Relaxed structures from a DFT study of Re on Sc's site in Sc2O3 (Ia-3)

They can include metastable forms and reference structures, such as a clean host or a free molecule. Learned potentials proposed many of the starting structures, and made any amorphous part.

A periodic cell (O96ReSc63, charge +4), relaxed in r2SCAN:
160
Lattice="-9.8336 -9.8336 0 -9.8336 0 -9.8336 0 -9.8336 -9.8336" pbc="T T T"
O -11.112 -11.031 -18.952
O -13.812 -13.35 -18.391
O -16.043 -15.679 -18.267
Sc -12.649 -14.744 -17.201
Sc -11.983 -9.833 -17.122
Sc -14.769 -12.303 -16.862
Sc -9.77 -7.327 -16.803
O -8.535 -8.91 -16.155
O -16.046 -13.808 -16.141
O -10.787 -11.224 -16.117
O -13.461 -10.765 -16.149
O -15.679 -18.267 -16.043
O -13.81 -16.141 -16.045
O -11.231 -8.539 -15.76
O -18.267 -16.043 -15.679
O -13.37 -13.458 -15.695
Sc -12.304 -16.862 -14.768
Sc -14.752 -14.752 -14.752
Sc -17.201 -12.648 -14.744
Sc -12.305 -11.961 -14.74
Sc -9.82 -9.844 -14.739
Sc -7.362 -7.729 -14.72
O -13.351 -18.391 -13.811
O -16.142 -16.045 -13.809
O -11.235 -13.47 -13.814
O -8.449 -11.127 -13.818
O -13.353 -8.546 -13.824
O -10.766 -16.148 -13.46
O -15.695 -13.369 -13.458
O -13.815 -11.235 -13.47
O -8.902 -8.449 -13.474
O -10.774 -6.315 -13.47
O -13.459 -15.695 -13.369
O -8.547 -13.824 -13.352
O -11.123 -10.779 -13.389
O -6.198 -8.894 -13.353
O -18.392 -13.811 -13.35
Sc -14.744 -17.201 -12.648
Sc -9.832 -12.299 -12.638
Sc -16.862 -14.768 -12.303
Sc -11.962 -14.739 -12.304
Sc -2.865 -9.898 -12.341
Sc -12.638 -9.832 -12.3
Sc -7.725 -9.836 -12.285
Sc -11.939 -4.947 -12.305
Sc -9.834 -17.122 -11.983
Sc -14.74 -12.304 -11.961
Sc -4.947 -12.305 -11.939
Sc -9.832 -7.383 -11.944
O -8.539 -15.76 -11.23
O -13.47 -13.815 -11.235
O -16.118 -10.787 -11.225
O -6.194 -10.766 -11.22
O -11.124 -8.893 -11.232
O -8.541 -5.851 -11.219
O -11.032 -18.951 -11.111
O -10.779 -13.388 -11.122
O -8.894 -11.232 -11.124
O -13.818 -8.449 -11.126
O -3.908 -8.437 -11.129
O -5.844 -6.315 -11.121
O -10.758 -3.513 -11.133
O -18.952 -11.111 -11.032
O -11.225 -16.118 -10.787
O -16.149 -13.46 -10.765
O -6.315 -13.47 -10.773
O -13.389 -11.123 -10.779
O -3.514 -11.134 -10.758
O -8.436 -8.544 -10.775
O -11.219 -6.194 -10.767
Sc -12.341 -2.865 -9.897
Sc -7.327 -16.802 -9.77
Sc -9.844 -14.739 -9.819
Sc -12.3 -12.637 -9.831
Sc -17.123 -11.982 -9.834
Sc -7.383 -11.943 -9.831
Sc -14.739 -9.82 -9.844
Sc -9.834 -9.834 -9.834
Sc -4.929 -9.848 -9.824
Sc -12.286 -7.724 -9.836
Sc -2.546 -7.685 -9.834
Sc -7.369 -7.03 -9.837
Sc -9.824 -4.929 -9.848
Sc -4.918 -4.917 -9.834
O -8.449 -13.474 -8.901
O -11.233 -11.124 -8.893
O -16.155 -8.534 -8.909
O -6.28 -8.545 -8.889
O -13.353 -6.198 -8.894
O -3.52 -6.207 -8.903
O -8.444 -3.55 -8.881
O -0.716 -8.556 -8.636
O -8.637 -0.716 -8.556
O -8.91 -16.155 -8.534
O -13.825 -13.352 -8.546
O -15.761 -11.23 -8.539
O -5.851 -11.218 -8.541
O -10.775 -8.436 -8.544
O -8.89 -6.279 -8.545
O -11.127 -13.817 -8.449
O -8.544 -10.775 -8.436
O -13.475 -8.901 -8.448
O -3.551 -8.881 -8.443
O -6.198 -5.853 -8.433
O -11.13 -3.907 -8.437
Sc -9.837 -12.285 -7.724
Sc -14.722 -7.362 -7.729
Sc -4.929 -7.363 -7.706
Sc -9.835 -2.546 -7.685
Sc -7.729 -14.721 -7.362
Sc -11.944 -9.831 -7.382
Sc -7.031 -9.836 -7.368
Sc -7.707 -4.928 -7.363
Sc -2.806 -4.899 -7.364
Sc -16.803 -9.77 -7.327
Sc -9.837 -7.368 -7.03
Sc -4.925 -2.467 -7.019
O -13.47 -10.774 -6.315
O -8.546 -8.889 -6.279
O -1.277 -5.857 -6.318
O -11.122 -5.843 -6.316
O -6.21 -3.972 -6.298
O -8.895 -13.353 -6.197
O -10.767 -11.219 -6.194
O -5.853 -8.433 -6.197
O -3.973 -6.299 -6.21
O -8.903 -3.519 -6.207
O -8.433 -6.198 -5.853
O -3.527 -3.622 -5.859
O -6.318 -1.276 -5.857
O -6.316 -11.121 -5.844
O -11.219 -8.541 -5.85
Sc -12.306 -11.939 -4.947
Sc -9.849 -9.824 -4.929
Sc -4.917 -9.834 -4.917
Sc -7.364 -7.706 -4.928
Sc -2.467 -7.019 -4.924
Sc -9.834 -4.917 -4.917
Sc -4.916 -4.916 -4.916
Sc -0.001 -4.917 -4.917
Sc -7.365 -2.806 -4.899
Sc -4.918 0 -4.917
O -6.299 -6.209 -3.972
O -1.401 -3.625 -3.988
O -8.438 -11.129 -3.908
O -8.881 -8.443 -3.55
O -5.859 -3.526 -3.622
O -3.989 -1.401 -3.625
O -11.134 -10.758 -3.513
O -6.208 -8.902 -3.519
O -3.622 -5.859 -3.526
Sc -9.898 -12.341 -2.865
Sc -4.899 -7.365 -2.805
Sc -7.685 -9.835 -2.546
Sc -7.019 -4.923 -2.467
O -3.625 -3.989 -1.401
O -5.857 -6.317 -1.276
O -8.557 -8.637 -0.715
Sc -4.917 -4.917 0
Re -0.001 0 0

A periodic cell (O96ReSc63, charge +2, atomic moments summing to 2 μB), relaxed in r2SCAN with forces of up to 0.11 eV/Å left:
160
Lattice="-9.8336 -9.8336 0 -9.8336 0 -9.8336 0 -9.8336 -9.8336" pbc="T T T"
O -11.175 -11.087 -18.792
O -13.811 -13.352 -18.385
O -16.045 -15.688 -18.276
Sc -12.651 -14.749 -17.203
Sc -11.956 -9.857 -17.166
Sc -14.76 -12.3 -16.859
Sc -9.792 -7.357 -16.831
O -16.045 -13.81 -16.142
O -10.784 -11.238 -16.057
O -13.462 -10.777 -16.145
O -8.541 -8.908 -16.144
O -15.689 -18.273 -16.043
O -13.81 -16.148 -16.042
O -18.273 -16.047 -15.685
O -13.365 -13.465 -15.689
O -11.229 -8.545 -15.737
Sc -12.295 -16.861 -14.759
Sc -14.752 -14.755 -14.753
Sc -17.207 -12.644 -14.743
Sc -12.303 -11.958 -14.737
Sc -9.832 -9.844 -14.74
Sc -7.368 -7.73 -14.731
O -13.349 -18.389 -13.809
O -16.143 -16.045 -13.807
O -11.232 -13.47 -13.809
O -8.446 -11.124 -13.813
O -13.351 -8.545 -13.818
O -10.767 -16.151 -13.46
O -15.692 -13.366 -13.459
O -13.817 -11.23 -13.463
O -8.9 -8.446 -13.467
O -10.773 -6.311 -13.467
O -13.459 -15.694 -13.364
O -8.544 -13.819 -13.354
O -11.125 -10.778 -13.364
O -6.198 -8.895 -13.351
O -18.39 -13.807 -13.347
Sc -14.739 -17.205 -12.645
Sc -9.832 -12.299 -12.64
Sc -16.862 -14.76 -12.299
Sc -11.948 -14.753 -12.297
Sc -2.832 -9.874 -12.315
Sc -12.642 -9.833 -12.293
Sc -7.725 -9.837 -12.287
Sc -11.942 -4.928 -12.297
Sc -9.812 -17.161 -11.96
Sc -14.746 -12.299 -11.951
Sc -4.93 -12.299 -11.938
Sc -9.834 -7.379 -11.942
O -11.033 -18.86 -11.163
O -8.538 -15.72 -11.233
O -13.466 -13.816 -11.231
O -16.078 -10.782 -11.233
O -6.198 -10.765 -11.221
O -11.125 -8.893 -11.229
O -8.545 -5.851 -11.221
O -10.773 -13.378 -11.121
O -8.894 -11.231 -11.122
O -18.846 -11.122 -11.075
O -13.819 -8.447 -11.123
O -3.912 -8.433 -11.122
O -5.847 -6.315 -11.121
O -10.764 -3.515 -11.126
O -11.219 -16.093 -10.779
O -16.158 -13.454 -10.765
O -6.311 -13.464 -10.772
O -13.375 -11.124 -10.771
O -3.522 -11.127 -10.769
O -8.438 -8.544 -10.773
O -11.224 -6.198 -10.768
Sc -12.311 -2.825 -9.859
Sc -7.357 -16.842 -9.808
Sc -9.836 -14.745 -9.827
Sc -12.294 -12.642 -9.833
Sc -17.175 -11.949 -9.844
Sc -7.377 -11.942 -9.832
Sc -14.748 -9.826 -9.841
Sc -9.834 -9.834 -9.834
Sc -4.919 -9.841 -9.826
Sc -12.29 -7.725 -9.835
Sc -2.492 -7.718 -9.823
Sc -7.374 -7.025 -9.834
Sc -9.832 -4.922 -9.84
Sc -4.917 -4.917 -9.834
O -8.443 -13.469 -8.899
O -11.229 -11.123 -8.894
O -16.146 -8.54 -8.898
O -6.293 -8.543 -8.897
O -13.357 -6.203 -8.895
O -3.51 -6.213 -8.903
O -8.449 -3.574 -8.888
O -0.822 -8.545 -8.592
O -8.903 -16.152 -8.541
O -13.821 -13.352 -8.546
O -15.756 -11.234 -8.545
O -5.848 -11.22 -8.544
O -10.773 -8.436 -8.545
O -8.894 -6.289 -8.546
O -8.634 -0.807 -8.505
O -11.122 -13.816 -8.446
O -8.542 -10.774 -8.439
O -13.469 -8.902 -8.446
O -3.589 -8.885 -8.434
O -6.201 -5.851 -8.437
O -11.129 -3.947 -8.434
Sc -9.833 -12.289 -7.726
Sc -14.737 -7.368 -7.729
Sc -4.921 -7.368 -7.716
Sc -9.856 -2.506 -7.707
Sc -7.726 -14.739 -7.371
Sc -16.835 -9.793 -7.352
Sc -11.942 -9.83 -7.38
Sc -7.025 -9.834 -7.374
Sc -7.72 -4.914 -7.37
Sc -2.806 -4.907 -7.369
Sc -9.835 -7.368 -7.028
Sc -4.928 -2.462 -7.022
O -13.469 -10.772 -6.316
O -8.542 -8.889 -6.304
O -1.278 -5.86 -6.32
O -11.123 -5.848 -6.313
O -6.209 -3.973 -6.303
O -8.894 -13.356 -6.2
O -10.767 -11.221 -6.201
O -5.85 -8.437 -6.205
O -3.975 -6.301 -6.208
O -8.9 -3.516 -6.207
O -11.221 -8.543 -5.854
O -8.435 -6.197 -5.859
O -3.524 -3.622 -5.861
O -6.319 -1.278 -5.859
O -6.316 -11.122 -5.849
Sc -12.299 -11.937 -4.936
Sc -9.835 -9.823 -4.928
Sc -4.917 -9.834 -4.917
Sc -7.365 -7.709 -4.931
Sc -2.461 -7.023 -4.924
Sc -9.834 -4.916 -4.917
Sc -4.915 -4.912 -4.914
Sc 0 -4.917 -4.917
Sc -7.373 -2.805 -4.908
Sc -4.917 0 -4.917
O -6.303 -6.202 -3.978
O -1.395 -3.62 -3.982
O -8.438 -11.122 -3.93
O -8.883 -8.429 -3.611
O -5.857 -3.519 -3.625
O -3.979 -1.393 -3.624
O -11.126 -10.759 -3.523
O -6.205 -8.89 -3.522
O -3.622 -5.857 -3.526
Sc -9.875 -12.31 -2.836
Sc -4.907 -7.366 -2.808
Sc -7.711 -9.81 -2.501
Sc -7.017 -4.918 -2.464
O -3.623 -3.978 -1.392
O -5.857 -6.315 -1.282
O -8.493 -8.58 -0.876
Sc -4.917 -4.917 0
Re 0 0 0

A periodic cell (O96ReSc63, atomic moments summing to 2 μB), relaxed in r2SCAN:
160
Lattice="-9.8336 -9.8336 0 -9.8336 0 -9.8336 0 -9.8336 -9.8336" pbc="T T T"
O -11.217 -11.102 -18.701
O -13.808 -13.348 -18.382
O -16.042 -15.691 -18.272
Sc -12.645 -14.747 -17.216
Sc -11.946 -9.833 -17.2
Sc -14.756 -12.292 -16.858
Sc -9.819 -7.39 -16.872
O -16.043 -13.811 -16.143
O -13.463 -10.774 -16.143
O -8.547 -8.904 -16.138
O -15.692 -18.271 -16.042
O -13.812 -16.143 -16.043
O -10.774 -11.232 -16.028
O -18.271 -16.042 -15.692
O -13.36 -13.463 -15.692
O -11.223 -8.545 -15.697
Sc -12.293 -16.857 -14.755
Sc -14.753 -14.752 -14.753
Sc -17.216 -12.644 -14.747
Sc -12.294 -11.944 -14.748
Sc -9.837 -9.837 -14.746
Sc -7.376 -7.728 -14.749
O -13.348 -18.382 -13.808
O -16.143 -16.042 -13.811
O -11.226 -13.462 -13.813
O -8.442 -11.124 -13.81
O -13.353 -8.545 -13.817
O -10.775 -16.142 -13.463
O -15.691 -13.358 -13.463
O -13.813 -11.227 -13.464
O -8.895 -8.444 -13.461
O -10.77 -6.308 -13.462
O -13.462 -15.691 -13.359
O -8.545 -13.816 -13.353
O -11.124 -10.774 -13.354
O -6.205 -8.897 -13.358
O -18.383 -13.807 -13.348
Sc -14.746 -17.216 -12.644
Sc -9.833 -12.292 -12.643
Sc -16.857 -14.754 -12.293
Sc -11.944 -14.745 -12.293
Sc -12.642 -9.834 -12.294
Sc -7.725 -9.835 -12.292
Sc -2.794 -9.846 -12.278
Sc -11.939 -4.918 -12.291
Sc -9.834 -17.199 -11.947
Sc -14.747 -12.293 -11.945
Sc -4.918 -12.291 -11.939
Sc -9.833 -7.375 -11.942
O -11.103 -18.699 -11.219
O -8.545 -15.697 -11.223
O -13.463 -13.812 -11.226
O -16.028 -10.774 -11.233
O -6.206 -10.771 -11.224
O -11.122 -8.895 -11.228
O -8.543 -5.857 -11.226
O -10.774 -13.352 -11.123
O -18.702 -11.218 -11.102
O -8.895 -11.227 -11.122
O -13.809 -8.443 -11.125
O -3.971 -8.445 -11.123
O -5.851 -6.314 -11.123
O -10.763 -3.528 -11.119
O -11.232 -16.028 -10.774
O -16.143 -13.462 -10.774
O -6.309 -13.461 -10.77
O -13.353 -11.124 -10.775
O -3.529 -11.119 -10.764
O -8.44 -8.546 -10.773
O -11.224 -6.205 -10.772
Sc -7.389 -16.872 -9.821
Sc -9.837 -14.746 -9.838
Sc -12.293 -12.642 -9.832
Sc -17.2 -11.945 -9.833
Sc -7.377 -11.941 -9.832
Sc -14.746 -9.838 -9.837
Sc -9.834 -9.834 -9.834
Sc -4.921 -9.829 -9.83
Sc -12.291 -7.726 -9.836
Sc -2.469 -7.722 -9.835
Sc -7.375 -7.025 -9.836
Sc -9.83 -4.921 -9.83
Sc -4.917 -4.917 -9.834
Sc -12.278 -2.794 -9.846
O -8.444 -13.461 -8.896
O -11.227 -11.121 -8.895
O -16.138 -8.547 -8.904
O -6.314 -8.543 -8.893
O -13.358 -6.206 -8.898
O -3.524 -6.205 -8.893
O -8.435 -3.639 -8.893
O -0.966 -8.449 -8.565
O -8.905 -16.139 -8.549
O -13.816 -13.353 -8.545
O -15.696 -11.222 -8.546
O -5.859 -11.224 -8.543
O -10.772 -8.439 -8.546
O -8.894 -6.315 -8.545
O -11.125 -13.81 -8.442
O -8.546 -10.772 -8.44
O -13.461 -8.895 -8.444
O -3.639 -8.893 -8.434
O -6.205 -5.855 -8.442
O -11.122 -3.97 -8.445
O -8.565 -0.967 -8.449
Sc -9.835 -12.291 -7.726
Sc -14.75 -7.376 -7.729
Sc -4.921 -7.374 -7.723
Sc -9.834 -2.468 -7.721
Sc -7.729 -14.75 -7.377
Sc -16.873 -9.82 -7.39
Sc -11.942 -9.831 -7.376
Sc -7.025 -9.833 -7.374
Sc -7.723 -4.921 -7.375
Sc -2.81 -4.913 -7.374
Sc -9.835 -7.374 -7.025
Sc -4.922 -2.451 -7.024
O -13.462 -10.77 -6.309
O -8.544 -8.892 -6.314
O -11.122 -5.851 -6.315
O -1.285 -5.86 -6.32
O -6.205 -3.976 -6.308
O -8.897 -13.358 -6.206
O -10.772 -11.223 -6.206
O -5.854 -8.44 -6.204
O -3.977 -6.308 -6.204
O -8.893 -3.525 -6.205
O -6.315 -11.122 -5.851
O -11.225 -8.542 -5.858
O -8.441 -6.205 -5.855
O -3.525 -3.625 -5.857
O -6.32 -1.284 -5.86
Sc -12.292 -11.939 -4.919
Sc -9.83 -9.83 -4.921
Sc -4.917 -9.833 -4.917
Sc -7.373 -7.722 -4.92
Sc -2.451 -7.023 -4.921
Sc -9.834 -4.917 -4.917
Sc -4.915 -4.914 -4.915
Sc 0 -4.917 -4.917
Sc -7.374 -2.81 -4.913
Sc -4.917 0 -4.917
O -8.445 -11.122 -3.971
O -6.308 -6.204 -3.976
O -1.396 -3.624 -3.975
O -8.893 -8.435 -3.639
O -5.855 -3.524 -3.625
O -3.976 -1.396 -3.625
O -11.12 -10.763 -3.53
O -6.205 -8.893 -3.524
O -3.624 -5.856 -3.525
Sc -9.846 -12.277 -2.794
Sc -4.912 -7.375 -2.81
Sc -7.722 -9.835 -2.468
Sc -7.023 -4.92 -2.451
O -3.624 -3.975 -1.396
O -5.859 -6.319 -1.286
O -8.45 -8.564 -0.967
Sc -4.917 -4.917 0
Re 0 0 -0.001

A periodic cell (O96ReSc63, charge -2), relaxed in r2SCAN:
160
Lattice="-9.8336 -9.8336 0 -9.8336 0 -9.8336 0 -9.8336 -9.8336" pbc="T T T"
O -11.296 -11.149 -18.645
O -13.802 -13.346 -18.386
O -16.03 -15.678 -18.27
Sc -12.634 -14.732 -17.227
Sc -11.927 -9.834 -17.233
Sc -14.744 -12.292 -16.861
Sc -9.837 -7.399 -16.908
O -8.544 -8.894 -16.15
O -16.042 -13.809 -16.134
O -13.463 -10.77 -16.14
O -15.688 -18.267 -16.04
O -13.807 -16.135 -16.038
O -10.757 -11.227 -16.027
O -18.277 -16.042 -15.697
O -13.353 -13.459 -15.69
O -11.218 -8.538 -15.701
Sc -12.286 -11.932 -14.763
Sc -9.832 -9.831 -14.765
Sc -7.375 -7.72 -14.76
Sc -12.287 -16.861 -14.736
Sc -14.75 -14.745 -14.747
Sc -17.243 -12.637 -14.726
Sc -14.766 -9.843 -14.739
O -13.358 -18.382 -13.812
O -16.142 -16.036 -13.811
O -11.227 -13.453 -13.813
O -8.44 -11.121 -13.816
O -13.357 -8.551 -13.82
O -10.763 -16.128 -13.462
O -15.691 -13.346 -13.456
O -13.804 -11.232 -13.46
O -8.895 -8.438 -13.468
O -10.774 -6.32 -13.47
O -18.384 -13.824 -13.363
O -8.545 -13.808 -13.362
O -11.119 -10.762 -13.36
O -6.21 -8.896 -13.361
O -13.459 -15.688 -13.35
Sc -9.835 -12.29 -12.653
Sc -14.738 -17.226 -12.641
Sc -11.924 -14.758 -12.287
Sc -16.865 -14.731 -12.292
Sc -12.642 -9.835 -12.297
Sc -7.729 -9.834 -12.3
Sc -11.943 -4.928 -12.3
Sc -2.767 -9.885 -12.233
Sc -9.808 -17.234 -11.929
Sc -14.748 -12.286 -11.931
Sc -4.926 -12.293 -11.945
Sc -9.83 -7.376 -11.945
O -11.184 -18.587 -11.345
O -8.529 -15.655 -11.218
O -13.446 -13.812 -11.228
O -18.523 -11.484 -11.158
O -15.992 -10.758 -11.209
O -6.227 -10.771 -11.23
O -11.116 -8.902 -11.233
O -8.536 -5.871 -11.231
O -10.762 -13.345 -11.125
O -8.902 -11.227 -11.128
O -4.005 -8.462 -11.115
O -13.798 -8.435 -11.127
O -5.85 -6.318 -11.125
O -10.77 -3.602 -11.141
O -11.219 -16.009 -10.751
O -16.106 -13.477 -10.762
O -6.314 -13.459 -10.773
O -13.336 -11.12 -10.772
O -3.59 -11.141 -10.757
O -8.436 -8.549 -10.777
O -11.221 -6.23 -10.777
Sc -12.223 -2.762 -9.89
Sc -7.376 -16.866 -9.846
Sc -14.733 -14.769 -9.843
Sc -9.825 -14.751 -9.839
Sc -12.288 -12.648 -9.836
Sc -17.172 -11.966 -9.791
Sc -7.378 -11.938 -9.835
Sc -14.744 -9.826 -9.833
Sc -9.832 -9.833 -9.838
Sc -4.922 -9.836 -9.832
Sc -2.421 -7.759 -9.842
Sc -12.287 -7.726 -9.836
Sc -7.367 -7.026 -9.837
Sc -9.823 -4.919 -9.84
O -8.434 -13.455 -8.891
O -11.226 -11.119 -8.907
O -16.13 -8.535 -8.894
O -6.321 -8.549 -8.888
O -13.35 -6.201 -8.9
O -3.513 -6.219 -8.896
O -8.419 -3.663 -8.885
O -0.921 -8.484 -8.599
O -10.764 -8.44 -8.553
O -8.888 -16.135 -8.55
O -13.813 -13.362 -8.548
O -15.638 -11.198 -8.52
O -5.871 -11.233 -8.54
O -8.886 -6.33 -8.546
O -11.112 -3.995 -8.468
O -8.533 -0.959 -8.461
O -11.122 -13.805 -8.441
O -8.548 -10.768 -8.446
O -13.451 -8.882 -8.436
O -3.636 -8.9 -8.438
O -6.197 -5.861 -8.441
Sc -9.828 -2.424 -7.776
Sc -9.834 -12.29 -7.731
Sc -14.748 -7.367 -7.725
Sc -4.911 -7.386 -7.731
Sc -7.725 -14.751 -7.372
Sc -16.875 -9.831 -7.402
Sc -11.937 -9.83 -7.379
Sc -7.026 -9.837 -7.367
Sc -7.728 -4.925 -7.373
Sc -2.808 -4.928 -7.385
Sc -9.833 -7.371 -7.023
Sc -4.914 -2.457 -7.019
O -13.461 -10.77 -6.316
O -8.546 -8.891 -6.324
O -1.288 -5.864 -6.326
O -11.122 -5.848 -6.315
O -6.206 -3.982 -6.315
O -8.902 -13.358 -6.21
O -10.775 -11.227 -6.235
O -5.853 -8.447 -6.204
O -3.981 -6.317 -6.21
O -8.898 -3.521 -6.214
O -6.318 -11.126 -5.851
O -11.235 -8.534 -5.876
O -3.528 -3.639 -5.867
O -6.316 -1.287 -5.859
O -8.442 -6.21 -5.849
Sc -9.834 -14.737 -4.906
Sc -12.295 -11.94 -4.932
Sc -14.742 -9.832 -4.909
Sc -9.838 -9.827 -4.917
Sc -7.384 -7.749 -4.897
Sc -2.456 -7.029 -4.93
Sc -9.836 -4.913 -4.924
Sc -4.918 -4.924 -4.918
Sc -7.383 -2.81 -4.933
O -8.489 -11.121 -4.001
O -6.316 -6.213 -3.982
O -1.418 -3.63 -3.983
O -11.172 -10.74 -3.617
O -8.906 -8.435 -3.647
O -5.864 -3.531 -3.638
O -3.995 -1.413 -3.636
O -6.218 -8.91 -3.516
O -3.635 -5.872 -3.535
Sc -4.934 -7.394 -2.814
Sc -9.919 -12.193 -2.74
Sc -7.02 -4.919 -2.46
Sc -7.793 -9.879 -2.373
O -3.633 -3.982 -1.418
O -5.842 -6.305 -1.292
O -8.419 -8.514 -0.944
Re -9.889 -9.993 -0.233
Sc -4.901 -4.901 -0.002

A periodic cell (O96ReSc63, charge -1, atomic moments summing to 1 μB), relaxed in r2SCAN:
160
Lattice="-9.8336 -9.8336 0 -9.8336 0 -9.8336 0 -9.8336 -9.8336" pbc="T T T"
O -11.262 -11.133 -18.667
O -13.8 -13.347 -18.385
O -16.034 -15.687 -18.271
Sc -12.641 -14.738 -17.217
Sc -11.923 -9.826 -17.217
Sc -14.74 -12.288 -16.86
Sc -9.833 -7.392 -16.89
O -16.038 -13.806 -16.141
O -13.457 -10.767 -16.14
O -8.545 -8.897 -16.146
O -15.69 -18.274 -16.042
O -13.808 -16.139 -16.039
O -10.756 -11.229 -16.026
O -18.274 -16.04 -15.694
O -13.352 -13.458 -15.686
O -11.214 -8.54 -15.686
Sc -14.751 -14.748 -14.752
Sc -12.284 -11.932 -14.757
Sc -9.829 -9.832 -14.753
Sc -7.374 -7.722 -14.756
Sc -12.292 -16.858 -14.746
Sc -17.223 -12.639 -14.736
Sc -14.755 -9.837 -14.743
Sc -9.833 -4.912 -14.743
O -13.352 -18.382 -13.81
O -16.142 -16.038 -13.811
O -11.222 -13.454 -13.813
O -8.434 -11.122 -13.809
O -13.356 -8.546 -13.815
O -10.77 -16.132 -13.464
O -15.687 -13.352 -13.458
O -13.804 -11.229 -13.459
O -8.89 -8.439 -13.462
O -10.769 -6.316 -13.463
O -13.459 -15.685 -13.355
O -18.385 -13.81 -13.352
O -8.541 -13.814 -13.354
O -11.116 -10.766 -13.353
O -6.204 -8.895 -13.36
Sc -14.74 -17.217 -12.644
Sc -9.828 -12.289 -12.646
Sc -16.859 -14.742 -12.292
Sc -11.934 -14.745 -12.29
Sc -2.784 -9.856 -12.262
Sc -12.639 -9.831 -12.293
Sc -7.723 -9.833 -12.293
Sc -11.939 -4.927 -12.293
Sc -9.827 -17.197 -11.942
Sc -14.745 -12.285 -11.936
Sc -4.918 -12.292 -11.938
Sc -9.828 -7.377 -11.941
O -11.145 -18.639 -11.285
O -8.535 -15.68 -11.22
O -13.452 -13.81 -11.225
O -16.004 -10.761 -11.219
O -6.212 -10.77 -11.226
O -11.116 -8.899 -11.226
O -8.538 -5.863 -11.226
O -10.765 -13.343 -11.122
O -18.582 -11.368 -11.137
O -8.894 -11.225 -11.121
O -13.8 -8.437 -11.12
O -3.987 -8.45 -11.12
O -5.848 -6.314 -11.124
O -10.762 -3.567 -11.127
O -11.224 -16.01 -10.765
O -16.12 -13.474 -10.769
O -6.31 -13.462 -10.77
O -13.338 -11.121 -10.77
O -3.549 -11.127 -10.761
O -8.434 -8.546 -10.772
O -11.219 -6.219 -10.77
Sc -12.244 -2.781 -9.864
Sc -7.384 -16.869 -9.831
Sc -14.739 -14.76 -9.834
Sc -9.83 -14.744 -9.834
Sc -12.288 -12.645 -9.829
Sc -17.179 -11.965 -9.811
Sc -7.373 -11.939 -9.832
Sc -14.742 -9.833 -9.832
Sc -9.829 -9.832 -9.833
Sc -4.916 -9.831 -9.83
Sc -12.285 -7.727 -9.83
Sc -2.44 -7.729 -9.836
Sc -7.365 -7.024 -9.833
Sc -14.74 -4.908 -9.831
Sc -9.824 -4.924 -9.828
O -8.435 -13.456 -8.892
O -11.223 -11.119 -8.898
O -16.136 -8.543 -8.898
O -6.316 -8.546 -8.89
O -13.352 -6.203 -8.897
O -3.517 -6.207 -8.892
O -8.424 -3.655 -8.881
O -0.962 -8.44 -8.569
O -8.894 -16.134 -8.547
O -13.812 -13.358 -8.543
O -15.664 -11.211 -8.528
O -5.859 -11.228 -8.541
O -10.765 -8.441 -8.544
O -8.886 -6.326 -8.541
O -8.55 -0.969 -8.464
O -11.119 -13.806 -8.436
O -8.543 -10.769 -8.44
O -13.455 -8.888 -8.435
O -3.635 -8.897 -8.437
O -6.198 -5.857 -8.437
O -11.114 -3.98 -8.448
Sc -9.831 -12.289 -7.726
Sc -14.749 -7.372 -7.723
Sc -4.911 -7.382 -7.727
Sc -9.823 -2.455 -7.734
Sc -7.722 -14.75 -7.372
Sc -16.877 -9.829 -7.395
Sc -11.938 -9.831 -7.374
Sc -7.021 -9.834 -7.368
Sc -7.72 -4.929 -7.367
Sc -2.806 -4.922 -7.376
Sc -9.831 -7.373 -7.018
Sc -4.916 -2.457 -7.017
O -13.461 -10.772 -6.311
O -8.543 -8.894 -6.315
O -1.283 -5.86 -6.317
O -11.122 -5.848 -6.311
O -6.203 -3.982 -6.306
O -8.897 -13.357 -6.205
O -10.772 -11.226 -6.216
O -5.851 -8.441 -6.202
O -3.977 -6.314 -6.206
O -8.889 -3.523 -6.203
O -11.23 -8.539 -5.863
O -3.523 -3.633 -5.858
O -6.316 -1.285 -5.857
O -6.311 -11.124 -5.85
O -8.439 -6.209 -5.846
Sc -12.292 -11.942 -4.921
Sc -14.745 -9.833 -4.914
Sc -9.834 -9.829 -4.915
Sc -7.377 -7.739 -4.905
Sc -2.452 -7.026 -4.923
Sc -9.831 -4.913 -4.919
Sc -4.913 -4.922 -4.914
Sc -7.372 -2.81 -4.918
O -8.464 -11.119 -3.988
O -6.31 -6.211 -3.977
O -1.404 -3.63 -3.975
O -11.138 -10.759 -3.562
O -8.903 -8.433 -3.634
O -5.855 -3.528 -3.628
O -3.982 -1.402 -3.628
O -6.214 -8.905 -3.514
O -3.629 -5.867 -3.526
Sc -9.866 -12.246 -2.768
Sc -4.924 -7.386 -2.807
Sc -7.017 -4.921 -2.455
Sc -7.765 -9.852 -2.413
O -3.626 -3.978 -1.404
O -5.85 -6.312 -1.284
O -8.445 -8.543 -0.936
Re -0.047 -0.085 -0.112
